Computed values

rhombohedral Pb2Cs2O3 (R-3m, No. 166) | LDA | volume per atom: 25.1 Å³ per atom
tetragonal InZrSc2 (P4/mmm, No. 123), (001) biaxial strain, ε = +1% | LDA | volume per atom: 21.5 Å³ per atom
chalcopyrite CuBSe2 | PBEsol | volume per atom: 16.6 Å³ per atom
tetragonal TaHfSi (P4/nmm, No. 129) | AM05 | volume per atom: 17.4 Å³ per atom
monoclinic Ga2ZnGeN4 (Pm, No. 6) | r2SCAN | volume per atom: 11.4 Å³ per atom
hexagonal SnTi2 (P6_3/mmc, No. 194) | rMS-RPBEl | volume per atom: 18.3 Å³ per atom [experiment: volume 17.81 Å³/atom (diffraction)]
tetragonal AuIrHf4 (P4/mmm, No. 123), +2% [001] uniaxial strain | LDA | volume per atom: 18.7 Å³ per atom
CoPt3Al4 (R3), at 6 GPa | r2SCAN+rVV10 | volume per atom: 13.4 Å³ per atom